First-principles data

formula  space group  expt.  method  result
Ag3AsS4  #31  -  r2SCAN+rVV10  density-of-states mass of the electrons 0.22 mₑ; density-of-states mass of the holes 3.31 mₑ; electrons' least distance to the next band, among the states near their edge 0.55 eV; electron mass in the lightest direction 0.21 mₑ; electron mass in the heaviest direction 0.28 mₑ; distance from the electrons' edge to the other spin's 0.00 eV
CuAlP2S6  #14  -  r²SCAN  density-of-states mass of the electrons 0.53 mₑ; density-of-states mass of the holes 2.65 mₑ; electrons' least distance to the next band, among the states near their edge 0.09 eV; electron mass in the lightest direction 0.36 mₑ; electron mass in the heaviest direction 1.43 mₑ; distance from the electrons' edge to the other spin's 0.00 eV
Al2SnO5  #63  -  a calculation of effective masses (r2SCAN on HSE06's structure, without spin-orbit coupling)  density-of-states mass of the electrons 0.41 mₑ; density-of-states mass of the holes 9.98 mₑ; mean hole mass 2.76 mₑ; electrons' least distance to the next band, among the states near their edge 1.38 eV; electron mass in the lightest direction 0.36 mₑ; electron mass in the heaviest direction 0.49 mₑ
zinc-blende ZnSe  -  electron mass = 0.16 m_e (298 K, density-of-states)  r2SCAN+rVV10  density-of-states mass of the electrons 0.13 mₑ; density-of-states mass of the holes 1.94 mₑ; electrons' least distance to the next band, among the states near their edge 4.27 eV; electron mass in the lightest direction 0.13 mₑ; electron mass in the heaviest direction 0.13 mₑ; distance from the electrons' edge to the other spin's 0.00 eV
Bi2O2Se  #139  hole mass = 2.41 m_e (single crystal, longitudinal, ARPES), electron mass = 0.17 m_e (tetragonal anti-ThCr2Si2 type, single crystal, in the basal plane, Shubnikov-de Haas)  r²SCAN  density-of-states mass of the electrons 0.21 mₑ; density-of-states mass of the holes 4.25 mₑ; mean hole mass in r2SCAN 0.73 mₑ; electrons' least distance to the next band, among the states near their edge 3.69 eV; electron mass in the lightest direction 0.15 mₑ; electron mass in the heaviest direction 0.40 mₑ
MgZn2Te3  #9  -  r²SCAN  density-of-states mass of the electrons 0.15 mₑ; density-of-states mass of the holes 1.56 mₑ; electrons' least distance to the next band, among the states near their edge 0.40 eV; electron mass in the lightest direction 0.15 mₑ; electron mass in the heaviest direction 0.16 mₑ; distance from the electrons' edge to the other spin's 0.00 eV
Na2SnTeO6  P21/c  -  r²SCAN  density-of-states mass of the electrons 0.49 mₑ; density-of-states mass of the holes 7.78 mₑ; electrons' least distance to the next band, among the states near their edge 2.45 eV; electron mass in the lightest direction 0.45 mₑ; electron mass in the heaviest direction 0.55 mₑ; distance from the electrons' edge to the other spin's 0.00 eV
LiAgSiF6  P-31c  -  r2SCAN+rVV10  density-of-states mass of the electrons 0.64 mₑ; density-of-states mass of the holes 25.51 mₑ; electrons' least distance to the next band, among the states near their edge 1.13 eV; electron mass in the lightest direction 0.59 mₑ; electron mass in the heaviest direction 0.68 mₑ; distance from the electrons' edge to the other spin's 0.00 eV
RbCuZrTe3  P21/m  -  r2SCAN+rVV10  density-of-states mass of the electrons 1.40 mₑ; density-of-states mass of the holes 0.93 mₑ; electrons' least distance to the next band, among the states near their edge 0.09 eV; electron mass in the lightest direction 0.24 mₑ; electron mass in the heaviest direction 6.05 mₑ; distance from the electrons' edge to the other spin's 0.00 eV
MgCdSe2  Pna21  -  r2SCAN+rVV10, without spin-orbit coupling, at 300 K  density-of-states mass of the electrons 0.18 mₑ; density-of-states mass of the holes 2.59 mₑ
Sr3Al3N5  #2  -  a calculation of effective masses (r2SCAN on HSE06's structure, without spin-orbit coupling)  density-of-states mass of the electrons 0.35 mₑ; density-of-states mass of the holes 5.07 mₑ; mean hole mass 2.79 mₑ; electrons' least distance to the next band, among the states near their edge 0.90 eV; electron mass in the lightest direction 0.32 mₑ; electron mass in the heaviest direction 0.41 mₑ
hexagonal SrNiO3  -  -  r2SCAN+U+rVV10, without spin-orbit coupling, at 300 K  density-of-states mass of the electrons 5.07 mₑ; density-of-states mass of the holes 1.91 mₑ